At the HSEsol level, cubic perovskite SrTiO3 shows a computed Eg of 3.34 eV. As measured, SrTiO3 (Pm-3m) has a band gap of 3.2 eV (bulk).
According to WC, cubic Tl2SnCl6 in Fm-3m has a mean atomic volume of 26.6 A^3/atom. Experiment gives Tl2SnCl6 (Fm-3m) a volume of 27.53 Å³/atom (diffraction).
At the r²SCAN+rVV10 level, a two-dimensional structure of orthorhombic CeTe3 in Cmcm (layer number N = 1) shows a total magnetic moment per atom of 0.22 μB per atom.
According to DFT-PBE, the (100) facet of orthorhombic TiRuO4 in Cmmm (12.9 Å thick film) (remark: doubtful: it includes the strain energy of another functional's geometry) has a γ_surf of 0.93 J/m².
At the PET-OMat-S (machine-learned potential) level, cubic CsRbAgInCl6 in F-43m shows a θD from elastic constants of 168.4 K.
According to vdW-DF-cx, the (110) facet of tetragonal TiCo2Al in P4/mmm (4.1 Å thick film) (remark: doubtful: it includes the strain energy of another functional's geometry) has a γ_surf of 2.36 J/m².
At the MACE-MPA-0 (machine-learned potential) level, V_P⁰ (site 4 of 5) in monoclinic ordered In0.2Ga0.8P in Cm (30-atom cell, chemical potentials of the pure elements) shows an E_form of 2.82 eV.
At the DFT-PBEsol level, the (111) facet of L12 Au3Ni in Pm-3m (11.5 Å thick film) shows a workfunction of 5.30 eV.
At the PW91 level, the (101) surface of Ir2Cu in I4/mcm (7.1 Å film) shows a workfunction of 4.70 eV.
According to MACE-MPA-0+D3(BJ) (machine-learned potential), rhombohedral NaLiTa2O6 in R3 has a K0 of 124 GPa.
According to DFT-PBE, the (100) facet of tetragonal ordered Ga0.8Al0.2N in I-4 (14.1 Å thick film) has an electron affinity of 5.39 eV.
At the DFT-PBE level, V_P⁰ in tetragonal Ga3P2As in I-4m2 (30-atom cell, chemical potentials of the pure elements) (remark: doubtful: it includes the strain energy of another functional's geometry) shows an E_form of 3.04 eV.